Q: What does GGA-PBEsol give for Gd3YO4F4 in Cm?
A: The total magnetic moment per atom is 1.75 μ_B/atom.

Q: What does r2SCAN+rVV10 give for MoW2Co in Ama2?
A: The total magnetic moment per atom is 0.56 μ_B/atom.

Q: What does r²SCAN give for MgMn3Se3Te in P3m1 (remark: not the ground state)?
A: The total magnetic moment per atom is 1.88 μ_B/atom.

Q: What does GGA-PBEsol give for Fe5S4 in I4/m?
A: The total magnetic moment per atom is 0.48 μ_B/atom.

Q: What does r²SCAN give for SrPbFeBiO6 in F-43m (on the lattice of SrPbFeNbO6)?
A: The total magnetic moment per atom is 0.50 μ_B/atom.

Task: estimate the GGA-PBEsol result for NiPt in R-3m (+2.25% biaxial strain in the (10-10) plane, other dimensions held).
Answer: total magnetic moment per atom 0.49 μ_B/atom
Measurements on unstrained Ni0.5Pt0.5 (alloy, Fm-3m) find a saturation moment per atom of 0.22 μB (average moment per atom).

Q: What does LDA give for TiAu5 in Cmmm?
A: The total magnetic moment per atom is 0.00 μ_B/atom.

Task: estimate the WC result for Sc3MnIn2 in P4/mmm.
Answer: total magnetic moment per atom 0.15 μ_B/atom

Q: What does LDA give for L12 MnNi3 in Pm-3m (+2% uniaxial strain along [110], other dimensions held)?
A: The total magnetic moment per atom is 1.24 μ_B/atom.
In experiments on unstrained MnNi3 (Cu3Au type, Pm-3m), the saturation moment per atom is 1.1 μB (0 K, ordered state).

Q: What does r2SCAN+rVV10 give for MnAg2AuS4 in I-42m (+0.5% biaxial strain in the (001) plane)?
A: The total magnetic moment per atom is 0.27 μ_B/atom.

Q: What does rev-vdW-DF2 give for α-AuO2F6 (at 2 GPa)?
A: The total magnetic moment per atom is 0.11 μ_B/atom.

Q: What does LDA+U give for MgNdPtGe2 in I-4m2?
A: The total magnetic moment per atom is 0.70 μ_B/atom.

Q: What does GGA-PBEsol give for CoVO3 in R-3?
A: The total magnetic moment per atom is 0.40 μ_B/atom.

Task: estimate the r2SCAN+rVV10 result for CoAu5 in Cmmm (remark: not the ground state).
Answer: total magnetic moment per atom 0.33 μ_B/atom

Q: What does r2SCAN+rVV10 give for MoCu4Al3 in P4/mmm (on the lattice of MoRu4Al3)?
A: The total magnetic moment per atom is 0.16 μ_B/atom.

Task: estimate the PBEsol+U result for iron(II) diphosphate in C2/m.
Answer: total magnetic moment per atom 0.73 μ_B/atom

Q: What does r²SCAN give for alpha-Sr2VO4 in I4/mmm?
A: The total magnetic moment per atom is 0.14 μ_B/atom.

Task: estimate the LDA result for Pt7Ni in Fm-3m (-1% biaxial strain in the (001) plane) (remark: doubtful).
Answer: total magnetic moment per atom 0.18 μ_B/atom

Q: What does LDA give for Ag2FeBr4 in Cmmm?
A: The total magnetic moment per atom is 0.57 μ_B/atom.

Task: estimate the LDA result for D019 WCo3 in P63/mmc.
Answer: total magnetic moment per atom 0.11 μ_B/atom

Task: estimate the GAM result for RbFeSe2 in C2/c.
Answer: total magnetic moment per atom 0.00 μ_B/atom

Task: estimate the r2SCAN+SOC result for fct iron platinum (+3% uniaxial strain along [100], other dimensions held).
Answer: total magnetic moment per atom 1.79 μ_B/atom
Experiment gives unstrained FePt (P4/mmm) a net moment of 1.7 μB/atom.

Q: What does PBEsol+SOC give for Sr2RuZnO6 in I4/m?
A: The total magnetic moment per atom is 0.20 μ_B/atom.

Q: What does HSE06 give for perovskite strontium ferrate(IV) (-1.5% biaxial strain in the (110) plane)?
A: The total magnetic moment per atom is 0.80 μ_B/atom.
Measurements on unstrained SrFeO3 (Pm-3m) find a saturation moment per atom of 0.7 μB (in a saturating field, 4 K, pulsed-field magnetization along [111]).